Computed values

[r2SCAN] AlTiZr2 (110) [Fm-3m, no. 225]: electron work function = 3.99 eV
[r2SCAN] V5Ge [Cmmm], (131) surface: electron work function = 4.71 eV
[r2SCAN+rVV10] InAg4Mg3 (01-15) [R-3m, no. 166]: electron work function = 4.06 eV
[r2SCAN+rVV10] NpSe3 (001) [P21/m, no. 11]: electron work function = 5.45 eV
[r2SCAN] Ga2Nb3 (110) [P4/mbm, no. 127]: electron work function = 4.31 eV
[r2SCAN] Hf6ScN (20-1) [C2/c, no. 15]: electron work function = 4.36 eV
[r2SCAN] Al3Co4Ta (114) [I4/mmm, no. 139]: electron work function = 4.73 eV
[r2SCAN] Ta3Y2Ge4 (011) [P21/c, no. 14]: electron work function = 3.58 eV
[r2SCAN] TlBe2Hf2 (211) [P4/mbm, no. 127]: electron work function = 4.29 eV
[r2SCAN] Ga4CoLu2Ge2 (114) [I4/mmm, no. 139], no spin: electron work function = 4.42 eV
[r2SCAN] InAuSr (101) [Pnma, no. 62]: electron work function = 2.54 eV
[r2SCAN] Th3Si2S (105) [Immm, no. 71]: electron work function = 3.08 eV
[r2SCAN] Pd3LiSi2 (101) [P21/m, no. 11]: electron work function = 4.27 eV
[r2SCAN+rVV10] SrPd2Sb2 [P4/nmm], (101) surface: electron work function = 3.32 eV
[r2SCAN+rVV10] V2Ti2C3 (001) [C2/m, no. 12]: electron work function = 3.76 eV
[r2SCAN+rVV10] Pd (palladium), (100)-oriented surface: electron work function = 5.17 eV [expt.: work function 5.65 eV ((100) face)]